First-principles data

1. As2Se3 in P21/m, No. 11: r2SCAN+rVV10 theoretical density 5.37 g/cm³, decomposition energy ΔEd (compound minus competing phases) 29 meV per atom, E_coh per atom 2.95 eV/atom [experiment: As2Se3 (amorphous): density = 4.6 g/cm³; As2Se3 (phase not stated): cohesive energy = 2.93 eV per atom (heats of formation)]
2. Ho-Sc-Re-Os compound HoScRe3Os in P63mc, No. 186: r2SCAN cell volume per atom 17.6 Å³ per atom
3. lithium zinc sulfide (Li2Zn3S4) in P-42m, No. 111: r2SCAN total magnetic moment per atom 0.00 Bohr magnetons per atom
4. MgIn4As4Te (001) in C2/m, No. 12: r2SCAN+rVV10 workfunction 6.55 eV
5. iron aluminum molybdenum oxide (FeAl12Mo11O36) in Cm, No. 8: r2SCAN+U modulus of rigidity (G) 62 GPa, Young's modulus (Y) 162 GPa
6. Ni3IrAs3Se5 in P1, No. 1: r2SCAN formation energy from the elements -0.37 eV/atom
7. CsTh2As2P in P63mc, (10-11) surface: r2SCAN+rVV10 (remark: may be polar) γ_surf 0.99 J/m²
8. KNiBO3 (110) in P213, No. 198: r2SCAN+U γ_surf 0.65 J/m²
9. Fe-Ni-Ga compound FeNiGa6 in Pmn21, No. 31: r2SCAN+rVV10 modulus of rigidity (G) 63 GPa, Young's modulus (Y) 157 GPa
10. BaCdOTe in R3m: HSE06+D3 calculated band gap 2.59 eV
11. AgGePH3I2Br in Cc, No. 9: HSE06 cell volume per atom 28.5 Å³ per atom
12. spinel Na2MoO4 (310): r2SCAN γ_surf 0.66 J/m²
13. ytterbium oxide (YbO) in Fm-3m, No. 225: r2SCAN total magnetic moment per atom 0.00 Bohr magnetons per atom
14. TlPO2F2 in Cmcm, (130) surface: r2SCAN+rVV10 (remark: perhaps lowered by a distortion) γ_surf 0.32 J/m²
15. marcasite-type NiSe2: r2SCAN incompressibility 78 GPa
16. Ta7V7MoPoO40 in Cm, No. 8: r2SCANh cell volume per atom 16.3 Å³ per atom
17. mercury gallium oxide (HgGaO2) in C2/m, No. 12: HSE06 calculated lowest direct bandgap 1.35 eV, calculated band gap including spin-orbit coupling 0.12 eV
18. Ba-Sc-Ru-Sn compound BaSc4Ru2Sn in Cmcm, No. 63: r2SCAN+rVV10 cell volume per atom 23.5 Å³ per atom
19. Pt-Zr-Al compound Pt2ZrAl in P63/mmc, No. 194, (10-13) surface plane: r2SCAN workfunction 4.20 eV
20. Ta-Ni-Pd-Al compound TaNi13Pd2Al4 in P4/m, No. 83: r2SCAN theoretical density 9.01 g/cm³, decomposition energy ΔEd (compound minus competing phases) 28 meV per atom, E_coh per atom 4.98 eV/atom, DOS at EF 0.63 per eV per atom
21. thallium telluride (Tl5Te3) in I4/mcm, No. 140, (100) surface plane: r2SCAN+rVV10 γ_surf 0.38 J/m²
22. CaInN in P4/nmm: r2SCAN+rVV10 formation energy from the elements -0.73 eV/atom
23. K2OsO4 in I4/mmm, no spin: r2SCAN theoretical density 5.54 g/cm³, E_coh per atom 4.52 eV/atom, DOS at EF 1.128 per eV per atom
24. lithium zinc gallium arsenide (LiZnGaAs2) in P-4m2, No. 115: r2SCAN cell volume per atom 19.5 Å³ per atom
25. Ti7C6N in R-3, No. 148: r2SCAN incompressibility 270 GPa
26. NiTi(PO4)2 in C2/m, No. 12, element: Li: r2SCAN average binding energy per Li atom in the voids 2.37 eV, average lithium insertion voltage 2.37 V, volumetric swelling on lithium uptake 4.0 %, E_hull of the Li-filled phase (that phase excluded from the hull) 78 meV per atom
27. ZrCuSiAs-type LaZnAsO: r2SCAN calculated band gap 0.88 eV [experiment: band gap = 1.5 eV (tetragonal ZrCuSiAs-type, quoted from earlier work)]
28. CaCu5-type ThNi5: r2SCAN, harmonic lowest zone-centre optical mode frequency calculated with r2SCAN (negative if imaginary) 66 cm^-1, highest q = 0 phonon frequency from the analytic part of the r2SCAN dynamical matrix 308 cm^-1, r2SCAN minimum phonon frequency ω_min over cell-doubling modes (< 0 if imaginary) 49 cm^-1, frequency of the most unstable phonon mode from r2SCAN (negative, or 0 if all modes are stable) 0 cm^-1, highest r2SCAN phonon frequency 333 cm^-1, r²SCAN mean phonon frequency 173 cm^-1
29. MgRu4Ga11 in P2/m: r2SCAN formation energy from the elements -0.36 eV/atom
30. Cr16SiB15 in Amm2, No. 38: PBEsol formation energy from the elements -0.51 eV/atom
31. Cr9Si2O15(CH3)2(BO3) in P-1, No. 2: r2SCAN+U+rVV10 incompressibility 51 GPa
32. zirconium oxide (ZrO2) in Pbca, No. 61: r2SCAN modulus of rigidity (G) 70 GPa, Young's modulus (Y) 186 GPa [experiment: ZrO2 (monoclinic, P21/c): shear modulus = 97 GPa (polycrystal, extrapolated to zero porosity); ZrO2 (phase not stated): Young's modulus = 200 GPa (structural ceramic)]